Simulation summary

LiAgO in Cmmm | DFT-PBEsol | mean atomic volume: 11.9 Å^3/atom
Cd3Hg2SeTe4 in R3m, -0.8% biaxial strain in the (10-10) plane | Stillinger-Weber (force field) | mean atomic volume: 32.3 Å^3/atom
Si7C in Cm | SevenNet-0 (machine-learned potential) | mean atomic volume: 17.5 Å^3/atom
Na2Ga2O2SSe in Pm | MACE-MPA-0 (machine-learned potential) | mean atomic volume: 19.8 Å^3/atom
Mn2CoAl in F-43m, -3% biaxial strain in the (110) plane | hybrid DFT (HSE06) (remark: doubtful: the run may have ended in a false, metastable or unconverged electronic or spin state) | mean atomic volume: 12.7 Å^3/atom
Cd3SnTe4 in I-42m | DFT (r2SCAN) | mean atomic volume: 37.9 Å^3/atom
SrMgIn2 in Fm-3m | DFT (r2SCAN) | mean atomic volume: 27.6 Å^3/atom
MgVGe in P4/nmm, at 2 GPa | DFT (r2SCAN) | mean atomic volume: 16.3 Å^3/atom
H6O2ICl in R3m | vdW-DF-C09 (remark: doubtful: it relaxed to a cell whose proportions differ from the given one's by over 8%) | mean atomic volume: 12.5 Å^3/atom
hcp Al | EAM (force field) | mean atomic volume: 17.0 Å^3/atom [experimental value: Al (Fm-3m): volume 16.60 Å³/atom (diffraction)]
Hf2Nb2C3N in Pmmm | DFT (LDA) | mean atomic volume: 11.3 Å^3/atom
VPd2 in Immm, -2.4% uniaxial strain along [001] | HSE12s | mean atomic volume: 13.9 Å^3/atom [experimental value: unstrained VPd2 (Immm): volume 14.18 Å³/atom (diffraction)]
Co2AlSi2 in P-3m1 | DFT-PBEsol | mean atomic volume: 12.0 Å^3/atom
TiW in Cmmm | MS-B86bl | mean atomic volume: 15.9 Å^3/atom
Ba2AlTaO6 in Fm-3m, at 8 GPa | SevenNet-0 (machine-learned potential) | mean atomic volume: 12.5 Å^3/atom
Sr2Au in Pnnm | DFT-PBEsol | mean atomic volume: 39.8 Å^3/atom